Computed values

Al4 Cu1 Mg1 O8 (F4̄3m), under uniaxial strain of -1% in the [001] direction by GGA-PBEsol (remark: doubtful) -> density of states within about 0.4 eV of the Fermi energy 0.238 states/eV per atom, spin polarization ratio near the Fermi energy -76.95 %
orthorhombic TiNiSi by DFT-LDA -> density of states within about 0.4 eV of the Fermi energy 0.536 states/eV per atom
Co2 Ni1 Ru1 Si8 (Cmmm), (001)-plane biaxial strain: +2% by GGA-PBE -> density of states within about 0.4 eV of the Fermi energy 0.352 states/eV per atom
Fe2 Ni9 Pt1 (P4/mmm), (100)-plane biaxial strain: +4.5% by GGA-PBEsol -> density of states within about 0.4 eV of the Fermi energy 1.128 states/eV per atom, spin polarization ratio near the Fermi energy -52.59 %, maximum site-projected spin moment 2.850 μB, strain energy Es 30.53 meV per atom, avg. in-plane stress (+ = tension) 8.589 GPa
Ga1 S8 V4 (F4̄3m) by LDA (VWN) -> density of states within about 0.4 eV of the Fermi energy 0.731 states/eV per atom, maximum site-projected spin moment 0.000 μB [experiment: Ga1 S8 V4 (R3m): ordered moment 0.3 μB (for V, the larger of two sites' moments, at 1.5 K, by neutron diffraction, on a powder)]
Hf2 Nb1 O8 V1 (Cmm2) by r²SCAN (remark: doubtful) -> density of states within about 0.4 eV of the Fermi energy 0.262 states/eV per atom, spin polarization ratio near the Fermi energy 99.89 %
Fe2 Mn1 Ni9 (P3̄m1) by r²SCAN -> density of states within about 0.4 eV of the Fermi energy 0.544 states/eV per atom, spin polarization ratio near the Fermi energy -45.68 %, maximum site-projected spin moment 3.595 μB
Ir3 O8 W1 (P2/m) by revTPSS -> density of states within about 0.4 eV of the Fermi energy 0.506 states/eV per atom
N6 Ta1 V5 (P6̄m2), lattice fixed to that of TaW₅N₆ by GGA-PBE -> density of states within about 0.4 eV of the Fermi energy 0.227 states/eV per atom
Nb2 O8 V1 W1 (Pm), under uniaxial strain of +3% in the [100] direction by r²SCAN -> density of states within about 0.4 eV of the Fermi energy 0.367 states/eV per atom, spin polarization ratio near the Fermi energy 30.49 %, maximum site-projected spin moment 1.422 μB
C5 Ge1 Si5 Sn1 (Pm), (001)-plane biaxial strain: +1% by r²SCAN -> density of states within about 0.4 eV of the Fermi energy 0.096 states/eV per atom
Ni3 Pt1 Si4 (Pm), -2.4% (001) biaxial strain, out-of-plane dimension fixed by PW91 (remark: doubtful: the average over energy may be far from the value at the Fermi level itself, and can even change the other way) -> density of states within about 0.4 eV of the Fermi energy 0.268 states/eV per atom
La2 Zn17 (R3̄m), under uniaxial strain of +0.75% in the [11̄00] direction by GGA-PBE -> density of states within about 0.4 eV of the Fermi energy 0.277 states/eV per atom, strain energy Es 0.257 meV per atom, axial stress under uniaxial loading (tensile positive) 0.918 GPa
Hf2 N3 Ti1 (C2/m) by GGA-PBE -> density of states within about 0.4 eV of the Fermi energy 0.345 states/eV per atom
Co1 Fe2 O6 Sr3 (P4/mmm) by GGA-PBEsol -> density of states within about 0.4 eV of the Fermi energy 0.529 states/eV per atom, spin polarization ratio near the Fermi energy -66.33 %, maximum site-projected spin moment 2.482 μB
Fe4 O5 (Cmcm) by GGA-PBEsol -> density of states within about 0.4 eV of the Fermi energy 0.777 states/eV per atom, spin polarization ratio near the Fermi energy -67.25 %, maximum site-projected spin moment 3.714 μB